Computed values

| crystal | symmetry | case | theory | remark | volume [Å³/atom] | measured |
|---|---|---|---|---|---|---|
| In2AlAs3 | No. 8 | - | LDA | - | 21.3 | - |
| Sc2SnSiO7 | No. 8 | - | rigid-ion Morse (force field) | doubtful: it relaxed to a cell whose proportions differ from the given one's by over 8% | 13.4 | - |
| Sr3Al2Se6 | No. 139 | - | GGA-PBEsol | - | 26.3 | - |
| Nb4Mo3Pt | No. 47 | +1.5% biaxial strain parallel to (001) | HSE06 | - | 16.7 | - |
| KTe | No. 55 | -0.8% biaxial strain parallel to (001) | GGA-PBEsol | - | 33.7 | unstrained KTe (P63/mmc): volume = 42.70 Å³/atom (diffraction) |
| CuNiSn4 | No. 123 | - | HISS | - | 20.8 | - |
| Pb3Sn2S3Se2 | No. 160 | at p = 1 GPa | GGA-PBEsol | - | 25.5 | - |
| Hg2Te2Se3S | No. 8 | -0.75% biaxial strain parallel to (001) | rVV10 | - | 27.8 | - |
| KIF2 | No. 194 | - | GGA-PBEsol | - | 25.7 | - |
| In2Al2SbAs3 | P-4m2 | +0.75% uniaxial strain along [001] | HSE06 | - | 27.1 | - |
| In3B3As2Sb4 | No. 156 | - | SevenNet-l3i5 (machine-learned potential) | - | 22.8 | - |
| Sr3PbO4 | Amm2 | +1.5% biaxial strain in the (100) plane | r²SCAN | - | 17.8 | - |